Calculated properties

At the HSE06 level, orthorhombic Ba$_{2}$La$_{2}$O$_{5}$ (Pnma, no. 62) shows a theoretical minimum direct band gap of 3.94 eV, a theoretical E$_{gap}$ with SO coupling of 3.82 eV, a D$_{calc}$ of 5.64 g/cm³ and a formation energy ΔE$_{cp}$ relative to the most competing phases of 56 meV per atom.
At the HSE06 level, Ba6PtTi5O18 (P3m1) shows a theoretical minimum direct band gap of 3.65 eV and a theoretical E$_{gap}$ with SO coupling of 3.30 eV.
At the r2SCAN+rVV10 level, orthorhombic Cu$_{2}$PSe$_{3}$ (Pnnm, no. 58) shows a theoretical minimum direct band gap of 0.90 eV and a theoretical E$_{gap}$ with SO coupling of 0.85 eV.
At the HSE06 level, orthorhombic Ca$_{3}$Co$_{2}$O$_{7}$ (Cmc2$_{1}$, no. 36) shows a theoretical minimum direct band gap of 1.69 eV.
At the HSE06 level, orthorhombic UTaO$_{5}$ (P222$_{1}$, no. 17) shows a theoretical minimum direct band gap of 3.19 eV.
According to HSE06, monoclinic CdZn$_{2}$Te$_{3}$ (Cc, no. 9) has a theoretical minimum direct band gap of 2.01 eV and a theoretical E$_{gap}$ with SO coupling of 1.71 eV.
According to HSE06, rhombohedral Tl$_{2}$CaSe$_{2}$ (R-3m, no. 166) has a theoretical minimum direct band gap of 1.69 eV.
According to HSE06, tetragonal AgCuZnSiTe$_{4}$ (I-4, no. 82) has a theoretical minimum direct band gap of 1.01 eV, a D$_{calc}$ of 5.65 g/cm³ and a formation energy ΔE$_{cp}$ relative to the most competing phases of 12 meV per atom.
At the r2SCAN level, orthorhombic silver gallium sulfide shows a theoretical minimum direct band gap of 1.69 eV. As measured, AgGaS2 (Pna21) has a band gap of 2.7 eV (nanostructure, 295 K, optical absorption).
According to r2SCAN+rVV10, orthorhombic Nd$_{3}$NS$_{3}$ (Pnma, no. 62) (remark: 4f levels left out) has a theoretical minimum direct band gap of 1.40 eV.
At the HSE06 level, Rb3GdBr6 (C2) shows a theoretical minimum direct band gap of 5.63 eV and a theoretical E$_{gap}$ with SO coupling of 5.39 eV.
At the HSE06 level, monoclinic ZnAu$_{2}$F$_{8}$ (P2$_{1}$/c, no. 14) shows a theoretical minimum direct band gap of 4.00 eV and a theoretical E$_{gap}$ with SO coupling of 3.85 eV.
At the HSEsol level, cubic calcium indate (Fd-3m, no. 227) shows a theoretical minimum direct band gap of 3.60 eV, a theoretical E$_{gap}$ with SO coupling of 3.60 eV, a D$_{calc}$ of 5.70 g/cm³ and a formation energy ΔE$_{cp}$ relative to the most competing phases of 10 meV per atom. As measured, CaIn2O4 (Pnma) has a band gap of 3.2 eV (powder, approximate, RuO2-loaded photocatalyst). As measured, CaIn2O4 (orthorhombic, Pnma) has a band gap of 3.88 eV (powder, diffuse reflectance).
At the HSE06 level, fergusonite-type neodymium tantalate (remark: 4f levels left out) shows a theoretical minimum direct band gap of 5.88 eV.
According to r2SCAN+rVV10, rock-salt magnesium sulfide has a theoretical minimum direct band gap of 4.67 eV.
According to HSE06, CNS2F5 (P-1) has a theoretical minimum direct band gap of 4.52 eV.
According to HSE06, Ag2CuSbS4 (I-42m) has a theoretical minimum direct band gap of 0.95 eV, a theoretical E$_{gap}$ with SO coupling of 0.94 eV, a D$_{calc}$ of 4.82 g/cm³ and a formation energy ΔE$_{cp}$ relative to the most competing phases of 25 meV per atom.
According to HSE06, B6P (R-3m) has a theoretical minimum direct band gap of 3.49 eV.
According to HSE06, monoclinic NaBi$_{5}$Nb$_{4}$O$_{18}$ (Cm, no. 8) has a theoretical minimum direct band gap of 4.08 eV. When Na0.5Bi2.5Nb2O9 (alloy, Aurivillius, Cmc21) is measured, the optical gap is 3.46 eV (ceramic, 298 K, Tauc-Lorentz gap, spectroscopic ellipsometry).
At the HSE06 level, hexagonal Ba$_{4}$Nb$_{2}$O$_{9}$ (P6$_{3}$/m, no. 176) shows a theoretical minimum direct band gap of 5.22 eV, a theoretical E$_{gap}$ with SO coupling of 5.22 eV, a D$_{calc}$ of 5.52 g/cm³ and a formation energy ΔE$_{cp}$ relative to the most competing phases of -23 meV per atom.
At the HSE06+D3 level, BiScO4 (P2/c) shows a theoretical minimum direct band gap of 2.97 eV, a theoretical E$_{gap}$ with SO coupling of 2.97 eV, a D$_{calc}$ of 7.21 g/cm³ and a formation energy ΔE$_{cp}$ relative to the most competing phases of 39 meV per atom.
According to HSE06, BaZn2O3 (Immm) has a theoretical minimum direct band gap of 3.72 eV and a theoretical E$_{gap}$ with SO coupling of 3.16 eV.
At the HSE06 level, BaAu2SnS4 (C2221) shows a theoretical minimum direct band gap of 1.97 eV and a theoretical E$_{gap}$ with SO coupling of 1.57 eV.
According to HSE06, orthorhombic La$_{2}$ZrO$_{5}$ (Pnma, no. 62) has a theoretical minimum direct band gap of 5.64 eV.
According to HSE06, orthorhombic NaCuZrSe$_{3}$ (Pnma, no. 62) has a theoretical minimum direct band gap of 1.00 eV and a theoretical E$_{gap}$ with SO coupling of 0.97 eV. In experiments on it, the optical gap is 1.0 eV (at an unstated temperature, by diffuse reflectance, on a powder) and the band gap is 1.0 eV (powder, diffuse reflectance).
According to HSE06, orthorhombic Ca$_{5}$Sn$_{2}$As$_{6}$ (Pbam, no. 55) has a theoretical minimum direct band gap of 0.90 eV and a theoretical E$_{gap}$ with SO coupling of 0.79 eV.
According to HSE06, Al4GeS4 (F-43m) has a theoretical minimum direct band gap of 3.70 eV and a theoretical E$_{gap}$ with SO coupling of 3.66 eV.
According to HSE06, orthorhombic CdInPS (Pmn2$_{1}$, no. 31) has a theoretical minimum direct band gap of 1.57 eV.
According to HSE06, Ba6Ca2Ru3TaO18 (P3m1) has a theoretical minimum direct band gap of 2.68 eV.
At the r2SCANh level, orthorhombic AgSbTe (Pnma, no. 62) shows a theoretical minimum direct band gap of 0.21 eV, a D$_{calc}$ of 5.94 g/cm³ and a formation energy ΔE$_{cp}$ relative to the most competing phases of 15 meV per atom.
At the HSE06 level, triclinic KGaSi$_{2}$S$_{6}$ (P1, no. 1) shows a theoretical minimum direct band gap of 4.49 eV, a theoretical E$_{gap}$ with SO coupling of 4.40 eV, a D$_{calc}$ of 2.51 g/cm³ and a formation energy ΔE$_{cp}$ relative to the most competing phases of 16 meV per atom.
At the r2SCAN level, orthorhombic Mg$_{2}$InAsN$_{4}$ (Pmn2$_{1}$, no. 31) shows a theoretical minimum direct band gap of 2.16 eV.